GGA-PBEsol gives a neutral Ga monovacancy (VGa) in tetragonal gallium antimonide in I-4m2 (+3% biaxial (001) strain, 32-atom supercell, Ga-rich conditions) an energy of formation of 2.23 eV. LDA predicts that monoclinic H2YGaO4 in Pm (remark: doubtful) has a harmonic mean of the directional hole effective masses of 1.626 mₑ. PBE+rVV10L gives a Sn substitutional on Sb (SnSb) in a sheet of BiSbTe3 (1 of 4 replaced) (remark: doubtful: the moment doesn't fit the electron count, so bands are partly filled on this k-mesh) a net spin magnetic moment per cell of 0.648 Bohr magnetons and a maximum local spin moment of 0.094 Bohr magnetons. GGA-PBEsol gives a neutral N vacancy (site 3 of 5) in In2Ga3N5 in Cm (30-atom cell) (remark: doubtful: it relaxed to a cell whose proportions differ from the given one's by over 8%) a calculated largest gap near E_F of 0.756 eV and a calculated energy of the lowest unoccupied state relative to the highest occupied state of 0.000 eV. Experimentally, In2Ga3N5 (alloy, P63mc) has a band gap of 2.05 eV (film, optical transmission). r²SCAN gives the (11-20) trigonal CoCuSn2 surface in P-3m1 (8.0 Å thick film) a calculated bandgap of 0.00 eV. PBE+D3(BJ) gives a neutral O monovacancy (VO) in trigonal H2CdO2 in P-3m1 ((0001) biaxial strain ε = +1% (indexed on the ordered crystal's axes), 45 atoms per cell, elemental reference states) an energy of formation of 3.43 eV. MACE-MPA-0 (machine-learned potential) predicts that orthorhombic WVC2 in Pmm2 has a formation energy per atom of -0.18 eV atom⁻¹. GGA-PBE gives a neutral Al interstitial in wurtzite AlN in P63mc (under -1.5% of biaxial strain in the (0001) plane, 36-atom cell, N-rich) an energy of formation of 12.71 eV. AM05 predicts that L12 NiPt3 in Pm-3m (remark: doubtful: it includes the strain energy of another functional's geometry) has a mixing enthalpy (reference states: Ni and Pt, both in space group Fm-3m) of -54.68 meV atom⁻¹. r²SCAN gives monoclinic Mg2ZnCd3O6 in Cm a calculated bandgap of 0.82 eV. GGA-PBEsol predicts that a neutral Hf monovacancy (VHf) (next to 3 C and 3 N) in rhombohedral Hf4CN3 in R-3m (32-atom supercell, elemental reference states) has an energy of formation of 5.34 eV. GGA-PBE predicts that orthorhombic ordered YAl0.5In0.5N2 in Pmm2 has a calculated bandgap of 1.39 eV. rev-vdW-DF2 gives a neutral Se-on-Te antisite in Mo2Se3Te in P3m1 (24-atom cell) a mean outward relaxation of the nearest neighbours around the defect of -0.033 Å and a maximum host-atom displacement of 0.033 Å. GGA-PBE gives the (110) surface of ScVSi4 in F222 (6.2 Å film) a density of states N(E) averaged over approximately E_F ± 0.2 eV of 0.688 states/eV per atom. GGA-PBEsol gives a neutral O monovacancy (VO) in periclase (magnesium oxide) (supercell size: 54 atoms) a calculated largest gap near E_F of 2.470 eV and a calculated energy of the lowest unoccupied state relative to the highest occupied state of 2.470 eV. In the lab, undoped MgO (rocksalt, Fm-3m) shows a band gap of 7.5 eV (direct). GGA-PBEsol predicts that the (11-20) rhombohedral ordered AlAs0.8Sb0.2 surface in R3m (4.1 Å thick film) has an avg. NN distance r_NN of 2.427 Å, a vertical distance between the film's topmost and bottommost nuclei of 3.031 Å and a shortest interatomic contact of 2.399 Å. AM05 predicts that a Zr substitutional on Hf (ZrHf) in cubic BaHfAl4 in F-43m (1 of 4 replaced) has a density of states N(E) averaged over approximately E_F ± 0.4 eV of 0.614 states/eV per atom. r²SCAN+SOC gives the (001) monoclinic W2Mo5 surface in C2/m (15.7 Å thick film) (remark: doubtful: it includes the strain energy of another functional's geometry) a specific surface energy of 3.40 J/m². TPSS gives W in Im-3m a density of states N(E) averaged over approximately E_F ± 0.4 eV of 0.481 states/eV per atom. r²SCAN predicts that an As substitutional on S (AsS) in rhombohedral sodium bismuth sulfide in R-3m (1 of 14 replaced) has a net spin magnetic moment per cell of 1 Bohr magnetons and a maximum local spin moment of 0.237 Bohr magnetons. MACE-MPA-0 (machine-learned potential) predicts that NaLiTa2O6 in R3 has a S-wave velocity of the polycrystalline material of 2.372 km s⁻¹ and a Debye temperature from elastic constants of 338.9 K. PBE+D3(BJ) predicts that the (11-20) rhombohedral ordered Ga0.5Al0.5Sb surface in R3m (6.5 Å thick film) has an electron work function of 4.76 eV. r²SCAN predicts that the (11-20) surface of PtAu in P-6m2 (7.0 Å film) has an avg. NN distance r_NN of 2.664 Å, a vertical distance between the film's topmost and bottommost nuclei of 5.718 Å and a shortest interatomic contact of 2.564 Å. SevenNet-0 (machine-learned potential) gives tetragonal SrCaZrRuO6 in I-4 a mean atomic volume of 13.1 Å^3/atom. AM05 gives a (001) slab of galena (lead sulfide) in Fm-3m (9.0 Å thick film) a calculated bandgap of 0.91 eV. In the lab, bulk PbS (Fm-3m) shows a band gap of 0.41 eV (powder, diffuse reflectance). HSE gives the (11-20) rhombohedral PbMgSeTe surface in R3m (6.4 Å thick film) an E_vac − E_CBM of 3.73 eV. LDA predicts that the (11-20) rhombohedral ordered In0.2Ga0.4Al0.4As surface in R3m (4.1 Å thick film) has an E_vac − E_CBM of 3.77 eV. GGA-PBEsol predicts that epsilon-titanium monoxide has a formation energy per atom of -2.72 eV atom⁻¹. Experimentally, TiO (phase not stated) has a formation enthalpy of -542.9 kJ/mol (298 K). GGA-PBE gives a neutral Si vacancy (site 2 of 3) in V2Si3C5 in P3m1 (40-atom cell, from the pure elements) an energy of formation of 5.75 eV. rVV10 gives a freestanding sheet of rhombohedral SnSb2Se2Te2 in R3m (number of layers: 1) a harmonic mean of the directional hole effective masses of 0.333 mₑ. LDA gives a neutral In monovacancy (VIn) (site 3 of 4) in triclinic In4GaAlAs6 in P1 (24-atom supercell, elemental reference states) (remark: doubtful) an energy of formation of 3.15 eV. GGA-PBE gives a neutral Si antisite on the Ge site (SiGe) (site 1 of 2) in triclinic ordered Ge0.5Sn0.25Si0.25O2 in P1 (36-atom supercell, elemental reference states) (remark: doubtful: it includes the strain energy of another functional's geometry) an energy of formation of -3.76 eV.